Simulation summary

rhombohedral Hf2N5Ti2V in R-3m (uniaxial strain ∥ [11-20]: -4.5%) was studied in LAK, where its volume equals 10.2 Å^3/atom.

10H-SZn ((0001) biaxial strain, ε = +1%) was studied in PBEsol, where its volume equals 19.5 Å^3/atom. In the lab, unstrained SZn (10-layer polytype, P63mc) shows a volume of 19.76 Å³/atom (diffraction).

orthorhombic O5SbTa in Cmmm was studied in r2SCAN, where its volume equals 18.4 Å^3/atom.

tetragonal K3O8Ta in I-42m was studied in r2SCAN+D3(BJ)-ATM, where its volume equals 14.8 Å^3/atom.

rhombohedral Cl3CsGe in R3m was studied in LDA, where its volume equals 27.4 Å^3/atom.

Within MACE-MPA-0 (machine-learned potential), orthorhombic MoTaTiW in Pmmn is found to have a volume of 16.5 Å^3/atom.

Within PW91, wurtzite MgO (pressurized to 6 GPa) is found to have a volume of 10.8 Å^3/atom. When MgO (Fm-3m) at ambient pressure is measured, the volume is 9.34 Å³/atom (diffraction).

Within SevenNet-l3i5+D3(BJ) (machine-learned potential), rhombohedral GaInO3 in R-3 ((0001) biaxial strain, ε = +1%) is found to have a volume of 11.5 Å^3/atom. As measured, unstrained GaInO3 (P63/mmc) has a volume of 11.42 Å³/atom (diffraction).

Within PET-MAD-S 1.6 (machine-learned potential), trigonal As3Ga5InP3 in P3m1 (pressurized to 4.5 GPa) is found to have a volume of 21.1 Å^3/atom.

tetragonal N7Nb5TaTi in I4mm (pressurized to 4 GPa) was studied in PBE, where its volume equals 10.5 Å^3/atom.

Within PET-OMat-S+D3(BJ) (machine-learned potential), monoclinic HfSe4Zr in C2/m ((100) biaxial strain, ε = +0.5%) is found to have a volume of 24.5 Å^3/atom.

Within CHGNet 0.3.0 (machine-learned potential), 2H-AgAlO2 ((0001) biaxial strain, ε = +0.5%) is found to have a volume of 11.5 Å^3/atom. In the lab, unstrained AgAlO2 (P63/mmc) shows a volume of 11.09 Å³/atom (diffraction).

Within PBE, trigonal FeMnNi in P3m1 (uniaxial strain ∥ [0001]: -2.25%) is found to have a volume of 10.5 Å^3/atom.

tetragonal Te3Tl5 in I4/mcm ((100) biaxial strain, ε = +1%) was studied in PET-OMat-S (machine-learned potential), where its volume equals 34.0 Å^3/atom. As measured, unstrained Te3Tl5 (I4/mcm) has a volume of 31.44 Å³/atom (diffraction).

tetragonal Fe2Ni9Pt in P4/mmm ((001) biaxial strain, ε = +3%) was studied in EAM (force field), where its volume equals 11.3 Å^3/atom.

cubic AlBiO3 was studied in MACE-MPA-0 (machine-learned potential), where its volume equals 11.0 Å^3/atom.

Within PBE, orthorhombic AlAuCl6Cs2 in Pmn2_1 (pressurized to 4 GPa) is found to have a volume of 25.7 Å^3/atom.

Within PET-OMAD-S (machine-learned potential), AgCuAl2 in P2/m (+1.2% biaxial strain in the (001) plane) is found to have a volume of 14.9 Å^3/atom.

Within MACE-MPA-0 (machine-learned potential), Si5C4Ge in I-4m2 is found to have a volume of 12.2 Å^3/atom.

Within PET-OMat-S (machine-learned potential), tetragonal Co2Cu in I4/mcm is found to have a volume of 11.8 Å^3/atom.

Within PBE+D4, rock-salt AsLa ((110) biaxial strain, ε = -1%) is found to have a volume of 28.6 Å^3/atom. Experiment gives unstrained AsLa (Fm-3m) a volume of 28.72 Å³/atom (diffraction).

rutile IrO2 (uniaxial strain ∥ [001]: +2%) was studied in PET-OMAD-S (machine-learned potential), where its volume equals 10.6 Å^3/atom. Experiment gives unstrained IrO2 (P42/mnm) a volume of 10.68 Å³/atom (diffraction).

Within PBE, rhombohedral FePtSi4 in R-3m is found to have a volume of 14.5 Å^3/atom.

Within SevenNet-l3i5+D3(BJ) (machine-learned potential), monoclinic Bi2Sb4SeTe8 in Cm is found to have a volume of 31.6 Å^3/atom.

tetragonal AlGaP2 in P-4m2 (uniaxial strain ∥ [100]: +1.5%) was studied in CHGNet 0.3.0 (machine-learned potential), where its volume equals 21.0 Å^3/atom.

Within PBE+U, orthorhombic CrLaO7Si2 in Cmme is found to have a volume of 11.7 Å^3/atom.

Within PET-OMat-S (machine-learned potential), trigonal NbSi2Ta2V in P3m1 is found to have a volume of 16.9 Å^3/atom.

Within CHGNet 0.3.0 (machine-learned potential), Sc2YAlAs4 in Pmmm (at 5 GPa) is found to have a volume of 20.4 Å^3/atom.

cubic LiZn13 in Fm-3c was studied in PBEsol, where its volume equals 15.4 Å^3/atom.

Within PET-OMAD-S (machine-learned potential), MgPbBi2 in P4/mmm is found to have a volume of 28.2 Å^3/atom.

orthorhombic Ge9Sn in Imm2 was studied in PBE, where its volume equals 25.1 Å^3/atom.

Within AM05, orthorhombic BaO6SnZr2 in Pmm2 is found to have a volume of 14.6 Å^3/atom.